{"formula": "rhombohedral MgPt(CN)₂", "sg": "R3̄m", "xc": "r2SCAN", "ρ [g/cm^3]": 6.20, "DOS at the Fermi level [per eV per atom]": 0.089}
{"formula": "orthorhombic Au₃In₂Sn₄", "sg": "Imm2", "xc": "r2SCAN", "ρ [g/cm^3]": 9.68, "cohesive energy E_c [eV/atom]": 3.26, "DOS at the Fermi level [per eV per atom]": 0.336}
{"formula": "LaFeSi", "sg": "P4/nmm", "xc": "r2SCAN+rVV10", "average volume per atom [Å3/atom]": 20.3}
{"formula": "orthorhombic Y₃GaO₆", "sg": "Cmc2₁", "xc": "HSE06", "calculated minimum direct energy gap [eV]": 5.57, "measured": "band gap 5.49 eV (powder, UV-visible absorption)"}
{"formula": "orthorhombic Na₂O₂", "sg": "Pnma", "xc": "the RPA on the volume (on PBEsol's orbitals)", "V_0 (RPA) [Å3/atom]": 12.39, "measured": "Na2O2 (P-62m): volume 12.48 Å³/atom (diffraction)"}
{"formula": "tetragonal CaScMoO₄", "sg": "P4₁22", "xc": "r2SCAN+U", "net magnetization [Bohr magnetons per atom]": 0.00}
{"formula": "monoclinic Ni₂FeO₃F", "sg": "C2/m", "xc": "r2SCAN+U+rVV10", "net magnetization [Bohr magnetons per atom]": 0.71}
{"formula": "K2LaIO6", "sg": "Fm-3m", "xc": "PBE", "ρ [g/cm^3]": 4.64, "cohesive energy E_c [eV/atom]": 4.27}
{"formula": "CrMnAlC", "sg": "P63mc", "xc": "PBEsol", "largest atomic magnetic moment [μB]": 1.53, "saturation magnetisation μ_0M_s [T]": 0.52, "abs(P(E_F)) [%]": 55, "FM stabilisation energy against the most favourable competing order [meV per magnetic atom]": 11}
{"formula": "monoclinic Ac₂CoMnO₆", "sg": "C2/m", "xc": "r2SCAN+U", "ρ [g/cm^3]": 8.96, "energy relative to competing phases [meV atom⁻¹]": -66}
{"formula": "orthorhombic ordered Sr₀.₅Ca₀.₅MnP₂", "sg": "Amm2", "xc": "r2SCAN", "calculated minimum direct energy gap [eV]": 0.31}
{"formula": "tetragonal Ba(BF₄)₂", "sg": "P422", "xc": "DD-r2SCANH with spin-orbit coupling", "calculated VBM–CBM gap [eV]": 13.94}
{"formula": "CaMn2SnBi", "sg": "P3m1", "xc": "r2SCAN", "average volume per atom [Å3/atom]": 27.2}
{"formula": "Rb2Nb3Tc3Te6", "sg": "P-6", "xc": "HSE06", "calculated VBM–CBM gap [eV]": 1.06}
{"formula": "orthorhombic IrTe₂Cl", "sg": "Pca2₁", "xc": "r2SCAN+rVV10", "ρ [g/cm^3]": 8.10, "energy relative to competing phases [meV atom⁻¹]": -70, "cohesive energy E_c [eV/atom]": 4.04}
{"formula": "tetragonal NiIr₄", "sg": "I4/mmm", "xc": "r2SCAN", "modulus of rigidity [GPa]": 202, "Young's modulus [GPa]": 506}
{"formula": "Rh2O3", "sg": "R-3c", "xc": "r2SCAN", "net magnetization [Bohr magnetons per atom]": 0.00}
{"formula": "Li5MoAs3", "sg": "P-1", "xc": "r2SCAN", "net magnetization [Bohr magnetons per atom]": 0.00}
{"formula": "rhombohedral Cd(NH₃)I₂", "sg": "R3m", "xc": "optB86b-vdW", "ρ [g/cm^3]": 3.65, "energy relative to competing phases [meV atom⁻¹]": 51}
{"formula": "orthorhombic Cs₂TlGaH₄", "sg": "Amm2", "xc": "r2SCAN", "ρ [g/cm^3]": 4.56, "energy relative to competing phases [meV atom⁻¹]": 63, "cohesive energy E_c [eV/atom]": 2.16}
{"formula": "monoclinic LiPO₃", "sg": "C2/c", "xc": "r2SCAN", "average volume per atom [Å3/atom]": 10.4, "measured": "LiPO3 (P21/c): volume 11.91 Å³/atom (diffraction)"}
{"formula": "cubic RuMoF₆", "sg": "Fm3̄m", "xc": "r2SCAN+U", "ρ [g/cm^3]": 3.91, "energy relative to competing phases [meV atom⁻¹]": 89}
{"formula": "monoclinic Ge₂ClF₇", "sg": "Cm", "xc": "r2SCAN+D4", "ρ [g/cm^3]": 2.99}
{"formula": "rock-salt RbF", "sg": "Fm-3m", "xc": "B3LYP", "net magnetization [Bohr magnetons per atom]": 0.00}
{"formula": "GdMg8Ru", "sg": "P4/mmm", "xc": "r2SCAN", "remark": "the magnetic order is undecided", "net magnetization [Bohr magnetons per atom]": 0.00}
{"formula": "hexagonal TiPt₂Be", "sg": "P6₃/mmc", "xc": "r2SCAN", "net magnetization [Bohr magnetons per atom]": 0.00}
{"formula": "rhombohedral Ni₃O₃F", "sg": "R3̄m", "xc": "r2SCAN+U", "ΔH_f [eV/atom]": -1.28}
{"formula": "tetragonal CsRb₄AuSn₄", "sg": "I4̄", "case": "temperature: 300, doping: 20", "xc": "a constant relaxation time in r2SCAN", "constant-relaxation-time thermoelectric power for 10²⁰ electrons/cm³ at 300 K [μV K⁻¹]": -192, "p-type Seebeck coefficient S (CRTA, p = 10²⁰ cm⁻³, T = 300 K) [μV K⁻¹]": 263}
{"formula": "monoclinic Cd₂FeOCl₅", "sg": "C2/m", "xc": "r2SCAN+U", "ΔH_f [eV/atom]": -1.26}
{"formula": "orthorhombic Y₂CuGa", "sg": "Amm2", "xc": "r2SCAN", "largest atomic magnetic moment [μB]": 0.07, "saturation magnetisation μ_0M_s [T]": 0.05, "abs(P(E_F)) [%]": 25, "FM stabilisation energy against the most favourable competing order [meV per magnetic atom]": 3}
{"formula": "V2O3F", "sg": "Amm2", "case": "transition: Curie", "xc": "r2SCAN+U fit to orders", "spin-wave stiffness D from energy mapping [meV Å²]": 175}
{"formula": "marcasite-type RuP₂", "sg": "Pnnm", "xc": "DD-r2SCANH with spin-orbit coupling", "calculated VBM–CBM gap [eV]": 0.88, "measured": "optical gap 1.0 eV (ceramic, 298 K, approximate, sintered, diffuse reflectance)"}